{"compound": "ordered Ge0.25Si0.75", "space_group": "Fmm2, orthorhombic", "method": "PET-MAD-S 1.6 (machine-learned potential)", "formation enthalpy [eV atom⁻¹]": 0.1}
{"compound": "GaBi3Al4O12", "space_group": "R3, rhombohedral", "method": "revPBE", "theoretical direct band gap [eV]": 2.753}
{"compound": "MoAs (molybdenum monoarsenide)", "space_group": "I4_1md, tetragonal", "system": "on the lattice of NbAs", "method": "DFT (PBEsol)", "bulk modulus B0 [GPa]": 141}
{"compound": "ordered GeS0.25Se0.75", "space_group": "Pm, monoclinic", "system": "-0.5% uniaxial strain along [010]", "method": "HSE06@PBE", "remark": "doubtful: the step to a band edge, which was taken from another method's bands, may not hold here", "theoretical band-gap energy [eV]": 1.3, "observed": "GeS0.25Se0.75 (alloy, Pnma): band gap = 1.27 eV (nanostructure, diffuse reflectance)"}
{"compound": "ordered HgSe0.25Te0.75", "space_group": "R3m, rhombohedral", "system": "+1% uniaxial strain along [0001], other dimensions held", "method": "DFT (PBE)", "average nearest-neighbor distance ⟨dNN⟩ [Å]": 2.828, "shortest Te–neighbor distance in the first coordination shell [Å]": 2.876, "d_max from Te to its first coordination shell [Å]": 2.908}
{"compound": "In2GaAlSb4", "space_group": "P-42m", "method": "MACE-MPA-0 (machine-learned potential)", "C44 [GPa]": 28.60, "Poisson's ratio from the Hill-averaged bulk and shear moduli": 0.303, "Vickers hardness HV from an empirical formula [GPa]": 3.130, "longitudinal wave velocity of the polycrystalline aggregate [km/s]": 3.779, "polycrystalline shear wave velocity [km/s]": 2.008, "Debye temperature from elastic constants [K]": 208.6}
{"compound": "NbTaRuCo5", "space_group": "Pmm2, orthorhombic", "method": "MACE-MPA-0 (machine-learned potential)", "shear modulus (VRH average) [GPa]": 105.2, "E_VRH [GPa]": 275.6, "Poisson's ratio from the Hill-averaged bulk and shear moduli": 0.309, "longitudinal wave velocity of the polycrystalline aggregate [km/s]": 5.888, "polycrystalline shear wave velocity [km/s]": 3.095, "Debye temperature from elastic constants [K]": 442.2}
{"compound": "BaSe3 (barium triselenide)", "space_group": "P-42_1m, tetragonal", "system": "+3% uniaxial strain along [100], other dimensions held", "method": "DFT (PBEsol)", "energy difference ΔE with respect to the unstrained lattice [meV atom⁻¹]": 4.029, "stress along the uniaxial loading direction (positive for tension) [GPa]": 1.580}
{"compound": "ordered CdS0.25Se0.5Te0.25", "space_group": "Pm, monoclinic", "system": "+1.5% uniaxial strain along [010], other dimensions held", "method": "DFT (PBE)", "energy difference ΔE with respect to the unstrained lattice [meV atom⁻¹]": 0.990, "stress along the uniaxial loading direction (positive for tension) [GPa]": 0.935}
{"compound": "ordered Hf0.25Zr0.75S2", "space_group": "P1, triclinic", "system": "-1.6% uniaxial strain along [100]", "method": "CHGNet 0.3.0 (machine-learned potential)", "energy difference ΔE with respect to the unstrained lattice [meV atom⁻¹]": 0.719, "stress along the uniaxial loading direction (positive for tension) [GPa]": -0.631}
{"compound": "Ag2PdSn", "space_group": "Pm, monoclinic", "system": "-2% uniaxial strain along [001]", "method": "MACE-MPA-0 (machine-learned potential)", "energy difference ΔE with respect to the unstrained lattice [meV atom⁻¹]": 1.840, "stress along the uniaxial loading direction (positive for tension) [GPa]": -1.691}
{"compound": "Ta2O5 (ditantalum pentoxide)", "space_group": "Pmmn, orthorhombic", "system": "+1.5% uniaxial strain along [001]", "method": "DFT (PBEsol)", "d_max from Ta to its first coordination shell [Å]": 2.187, "⟨ε⊥⟩ [%]": -0.284}